Simulation summary

With r2SCAN+D3(BJ), we obtain for triclinic PdO2F2 [P-1, triclinic] (P = 2 GPa) a computed band gap of 1.12 eV.
Calculations on tetragonal Hf2IrRhPd2Ga2 [P-4m2, tetragonal] (with the lattice vectors of Hf2IrRhCo2Ga2) with PBEsol yield a computed band gap of 0.00 eV.
With optB88-vdW, we obtain for orthorhombic Cd3CaO4 [Cmmm, orthorhombic] (-0.5% isotropic strain within the (001) plane) a computed band gap of 0.23 eV.
Calculations on rhombohedral ZnPbO3 [R32, rhombohedral] (R32 ordering, 71% unlike pairs) with HSE06 yield a computed band gap of 1.31 eV.
Calculations on cubic Sn3P4 [P-43m, cubic] (+1.6% (111) biaxial strain, out-of-plane dimension fixed) with HSE06 yield a computed band gap of 1.46 eV.
Calculations on tetragonal neodymium orthoniobate with PBE0 yield a computed band gap of 6.13 eV.
With OFR2, we obtain for orthorhombic Co5Fe [Cmmm, orthorhombic] a computed band gap of 0.00 eV.
With optB88-vdW, we obtain for tetragonal CoMn3 [P4/nmm, tetragonal] (remark: doubtful) a computed band gap of 0.00 eV.
Calculations on Sr2BO3Br [P321] with vdW-DF3-opt2 yield a computed band gap of 2.35 eV.
Calculations on rhombohedral V3ZrS8 [R-3m, rhombohedral] with rev-vdW-DF2 yield a computed band gap of 0.00 eV.
Calculations on tetragonal HfMnIr2Co2Ga2 [P-4m2, tetragonal] with PBEsol yield a computed band gap of 0.00 eV.
With HISS, we obtain for trigonal Mn2SeTe [P3m1, trigonal] (remark: not the ground state) a computed band gap of 1.62 eV. In the lab, Mn2SeTe (alloy, P63mc) shows a band gap of 2.7 eV (film, UV-visible optical transmission).
With LDA, we obtain for tetragonal Au2Bi2O2SSe [P4mm, tetragonal] a computed band gap of 0.00 eV.
Calculations on Pb6SSe4Te [Cm] (at 4.5 GPa) with HSE06 yield a computed band gap of 0.60 eV.
Calculations on tetragonal Ba5SrLa2In8 [I4/mmm, tetragonal] (+2% isotropic strain within the (100) plane) with PBEsol yield a computed band gap of 0.00 eV.
With rVV10, we obtain for gamma-tellurium(IV) oxide (ε_[001] = -1%, uniaxial) (remark: doubtful: it relaxed to a cell whose proportions differ from the given one's by over 8%) a computed band gap of 2.82 eV. Measurements on unstrained TeO2 (amorphous) find an optical gap of 3.37 eV.